r2SCAN+rVV10 predicts that the (101) surface of CrO(PO4) (space group Pnma) has a surface energy per unit area of 0.7 J/m².
r2SCAN meta-GGA predicts that Hf2NiN (space group Cmcm) has an rms electron velocity at the Fermi level of 3.97 10⁵ m/s, an a-axis plasma frequency of 4.36 eV, a Drude plasma frequency for E ∥ b of 4.02 eV and a plasma frequency ω_p along c of 3.37 eV.
r2SCAN meta-GGA predicts that MgCdO2 (space group No. 33) has an average volume per atom of 14 Å³/atom.
r2SCAN meta-GGA gives LaPd2 (space group No. 63) an average volume per atom of 21 Å³/atom.
r2SCANh gives KGaTe2 (space group No. 122) an ε_s of 11.
Boltzmann equation in r2SCAN, with Li's mass set to 35 predicts that Li2CeAs2 (space group P-3m1) (temperature: 300, mass of: Li, mass: 35.0) has an orientation-averaged phonon thermal conductivity at room temperature from the Boltzmann transport equation using r²SCAN and a modified mass for one element of 6.33 W/m·K, a r2SCAN Boltzmann-transport lattice thermal conductivity κ_l along the best-conducting direction at room temperature after mass substitution on one element of 7.23 W/m·K, a κ_lat along the lowest-conductivity axis (T = 300 K, BTE, r²SCAN, mass of one atomic species changed) of 4.52 W/m·K, a κ_lat anisotropy ratio (max/min) at room temperature from the r2SCAN phonon BTE with mass substitution on a single element of 1.60, a direction-averaged κ_L at room temperature without isotope scattering (r2SCAN phonon BTE, modified atomic mass for one element) of 6.76 W/m·K and a r²SCAN BTE mode-averaged phonon linewidth normalized by frequency at room temperature with mass substitution on one element of 0.79 %.
r2SCAN+rVV10 gives α-CoI2 (space group P-3m1) a ρ_calc of 5.66 g/cc, a formation energy with respect to competing phases of 16 meV atom⁻¹ and a cohesive energy of the solid of 2.88 eV/atom. Experimentally, CoI2 (P-3m1) has a density of 5.6 g/cm³ and a cohesive energy of 2.52 eV per atom (heats of formation).
r2SCAN meta-GGA gives Hf3SnO8 (space group No. 3) a lattice thermal conductivity κ_a at room temperature from r2SCAN BTE calculations of 13.01 W/m·K, a phonon thermal conductivity along b at room temperature from r²SCAN Boltzmann transport calculations of 8.49 W/m·K, a κ_ph ∥ c (300 K, BTE, r2SCAN) of 12.74 W/m·K, a cutoff MFP giving half of the total lattice thermal conductivity at room temperature by the BTE with the r2SCAN meta-GGA of 58.7 nm, an isotopically pure average lattice thermal conductivity at room temperature (r2SCAN, BTE) of 11.48 W/m·K and a Γ_4ph/Γ_total of heat-carrying phonons at room temperature (r2SCAN, BTE) of 2.8 %.
AMSET without the carriers' screening of phonons (r2SCAN's bands fitted to HSE06's, with spin-orbit coupling) gives CaRh2O4 (space group Pnma) an AMSET-calculated electron mobility μ_e at 900 K of 3 cm²/(V s), a maximum n-type power factor at 900 K (AMSET) of 4.9 μW/(cm K²), a thermoelectric power from AMSET for 10¹⁹ electrons/cm³ at 900 K of -498 μV K⁻¹, a peak n-type ZT at 900 K with an assumed lattice thermal conductivity of 0.36, an AMSET-calculated n-type mobility at 900 K along the axis with the second-highest mobility of 3 cm²/(V s) and an inverse electron lifetime due to polar phonons in the impurity-free crystal at 900 K of 274.1 per ps.
r2SCAN+rVV10 predicts that AcHg2In (space group No. 63) has a calculated band gap of 0.0 eV.
r2SCAN meta-GGA gives Cs3Bi7Se12 (space group No. 8) an enthalpy of formation of -0.7 eV/atom.
r2SCAN meta-GGA gives Li3Ni4Cu (space group Pmna) a signed spin polarisation of the current (majority +, minority −) of 28 %, a min. plasma freq. over all directions of 3.09 eV, a max. eigenvalue of the ω_p tensor of 4.23 eV, an electron mean free path–resistivity product λρ_0 of 13.1 10⁻¹⁶ Ω m², a resistivity × electron MFP, best axis of 10.5 10⁻¹⁶ Ω m² and a ρλ along the worst axis of 16.4 10⁻¹⁶ Ω m².
r2SCAN meta-GGA predicts that Rb2Zn2O3 (space group No. 14) has a clamped-ion permittivity ε_∞ computed with the r2SCAN functional of 3.76.
Boltzmann equation in r2SCAN predicts that BaCaSn (space group Pnma) has a fractional contribution of intermode tunnelling to κ_ph at room temperature from the phonon Boltzmann equation in r2SCAN of 4.59 %, a highest-to-lowest directional ratio of lattice thermal conductivity κ_l at room temperature obtained by solving the BTE with r2SCAN force constants of 1.19, a lowest directional κ_L at room temperature (r2SCAN, phonon BTE) of 1.50 W/m·K, a mean fractional phonon linewidth at room temperature from r²SCAN Boltzmann transport calculations of 1.39 % and a κ_l,avg (300 K, phonon BTE, r2SCAN) of 1.60 W/m·K.
HSE06 hybrid DFT gives pyrochlore gadolinium stannate a calculated band gap of 4.5 eV. Experiment gives it a band gap of 4.9 eV (experimental value quoted from Pei et al.).
AMSET without the carriers' screening of phonons (r2SCAN's bands fitted to HSE06's, with spin-orbit coupling) predicts that Cd4BeTe5 (space group No. 82) has a ratio of POP to total scattering rate for holes in the pristine crystal at T = 600 K of 96 %, a p-type power factor anisotropy at 600 K (AMSET, best-axis peak over worst-axis value at the same doping) of 1.0, a p-type PF_max (AMSET, best axis, 600 K) of 12.4 μW/(cm K²), a hole conductivity σ_p from AMSET (10¹⁹ holes/cm³, 600 K) of 37 S/cm and a hole drift mobility μ computed using AMSET at a carrier density of 10¹⁹ cm⁻³ and 600 K of 23 cm²/(V s).
r2SCAN meta-GGA predicts that MgZr2 (space group No. 166) has an enthalpy of formation of 0.0 eV/atom.
r2SCAN meta-GGA gives Ac2MnO5 (space group No. 62) a bulk modulus of 125 GPa.
r2SCAN meta-GGA predicts that Y3ZrN4 (space group No. 65) has a 300 K resistivity of 8-nm-wide square nanowires from r2SCAN, corrected for spin-orbit interaction where applicable of 34.1 uOhm cm, a Drude relaxation time at room temperature (r2SCAN, with any spin-orbit correction) of 12.9 fs, a phonon contribution to the resistivity at 77 K from Ziman's formula with the r2SCAN functional and any spin-orbit coupling (SOC) correction of 0.97 uOhm cm, an unscreened free-carrier plasma energy (r2SCAN meta-GGA, any SOC correction included) of 4.80 eV, a r2SCAN phonon-limited temperature coefficient of resistivity α at room temperature with any correction for spin-orbit coupling of 0.468 % per K and a resistivity anisotropy ρ_max/ρ_min of 1.03.
ensemble Monte Carlo (on r2SCAN's valleys corrected by HSE06) gives LaAgZnAs2 (space group No. 156) (remark: with imaginary phonons left out, with the atoms held under strain) an electron v_d (100 kV/cm) of 0.41 10⁷ cm/s.
r2SCAN+U with the gap of HSE06, with independent particles predicts that Ni2V4O9 (space group Cc) has a film k at 365 nm of 0.17 and a film refractive index at 365 nm of 2.18.
r2SCAN meta-GGA gives Na6HgBi5 (space group No. 65) a calculated band gap of 0.0 eV.
r2SCAN meta-GGA gives the (10-14) surface of Na5Ca2 (space group No. 166) a surface energy per unit area of 0.3 J/m².
r2SCAN meta-GGA gives the (2 0 -1) surface of PrPt8P2 (space group No. 12) a surface energy per unit area of 1.3 J/m².